{"formula": "ordered Mg0.5Zn0.5S", "sg": "#160", "xc": "PBE", "mean atomic volume [A^3/atom]": 21.6}
{"formula": "ordered Ca0.5Sr0.5HfO3", "sg": "#123", "xc": "PBEsol", "mean atomic volume [A^3/atom]": 13.6}
{"formula": "Ga5InP6", "sg": "P3m1", "xc": "GFN1-xTB (tight binding)", "lowest zone-centre optic mode frequency (negative when imaginary) [1/cm]": 39.53}
{"formula": "lanthanum tantalum oxide (LaTaO4)", "sg": "#115", "case": "constrained to the YTaO4 lattice", "xc": "r2SCAN", "computed E_g^dir [eV]": 2.043}
{"formula": "cesium lead tin iodide (CsPbSnI5)", "sg": "#69", "case": "uniaxial strain ∥ [010]: +1%, transverse dimensions constant", "xc": "PBE", "average distance from each atom to its closest neighbor [Å]": 3.220, "smallest first-neighbour distance of cesium [Å]": 4.049, "largest Cs–ligand distance in the first coordination shell [Å]": 4.253}
{"formula": "ordered SnS0.6Te0.4", "sg": "#166", "xc": "PBEsol", "computed energy gap [eV]": 0.00}
{"formula": "VSSe", "sg": "#187", "case": "+2% biaxial strain parallel to (0001), zero out-of-plane strain", "xc": "r2SCAN+rVV10", "N(E) within ~0.2 eV of E_F [states/eV per atom]": 0.201, "spin polarisation near the Fermi level [%]": 9.35, "largest atomic spin magnetic moment [Bohr magnetons]": 1.106}
{"formula": "cubic BaSnO3", "sg": "Pm-3m", "xc": "HSEsol", "computed energy gap [eV]": 1.98, "measured": "band gap = 2.97 eV (cubic perovskite, single crystal, 300 K, STEM-EELS)"}